## Na<sub>2</sub>BeSiO<sub>4</sub> (P2<sub>1</sub>/c)
HISS results
calculated E<sub>g</sub> (HISS): 7.57 eV
calculated HISS minimum direct gap minus fundamental gap: 0.13 eV

## strontium tin vanadium oxide (Sr<sub>11</sub>SnV<sub>24</sub>O<sub>72</sub>) (Pm)
HISS results
calculated E<sub>g</sub> (HISS): 3.13 eV

## zinc thioaluminate (I-4)
HISS results
calculated E<sub>g</sub> (HISS): 4.74 eV
calculated HISS minimum direct gap minus fundamental gap: 0.03 eV
expt.: ZnAl2S4 (layered hexagonal): band gap 4.36 eV

## thallium scandium sulfide (TlScS<sub>2</sub>) (P6<sub>3</sub>/mmc)
HISS results
calculated E<sub>g</sub> (HISS): 1.59 eV
calculated HISS minimum direct gap minus fundamental gap: 1.52 eV
expt.: band gap 1.51 eV (optical)

## strontium stannate (R-3)
HISS results
calculated E<sub>g</sub> (HISS): 5.43 eV
calculated HISS minimum direct gap minus fundamental gap: 0.33 eV
expt.: SrSnO3 (orthorhombic perovskite, Pnma): band gap 4.27 eV (indirect)

## copper mercury aluminum sulfide (CuHg<sub>2</sub>AlS<sub>4</sub>) (I-42m)
HISS results
calculated E<sub>g</sub> (HISS): 1.88 eV
calculated HISS minimum direct gap minus fundamental gap: 0.00 eV